DFT results

rhombohedral Ba2BiTaO6, at 20 GPa by mTASK -> calculated electronic band gap 3.0 eV; vs lab value: Ba2BiTaO6 (R-3): band gap = 3.2 eV (film, 40 nm, optical absorption)
GaAlNAs (R3m), +1.2% shear strain between [0001] and [11-20] by LDA -> near-Fermi-level density of states (DOS, window half-width ≈ 0.2 eV) 0.155 states/eV per atom, average band velocity magnitude at E_F 5.113 10⁵ m/s, E_strained − E_unstrained 0.268 meV/atom, shear component of the stress tensor 0.454 GPa
Al2GeS (I-42d), -1% biaxial strain in the (110) plane by r2SCAN -> lowest zone-centre optic mode frequency (negative when imaginary) 102.2 cm⁻¹
Sr4Au4InAg3 (P1) by r2SCAN -> bulk modulus K 55 GPa
WRu3Al2 (P4/mmm) by r2SCAN -> lowest zone-centre optic mode frequency (negative when imaginary) 108.6 cm⁻¹
CuCd2InSe4 (Cm), -1% biaxial strain in the (010) plane by HSE06 -> calculated electronic band gap 0.8 eV; vs lab value: unstrained CuCd2InSe4 (alloy, F-43m): band gap = 1.05 eV
CdBeSe2 (Cm), on the lattice of MgBeSe2 by PBEsol -> calculated minimum direct energy gap 1.583 eV
Sn5MgS4Te2 (P3m1) by LDA (remark: doubtful: it includes the strain energy of another functional's geometry) -> formation energy per atom -0.4 eV/atom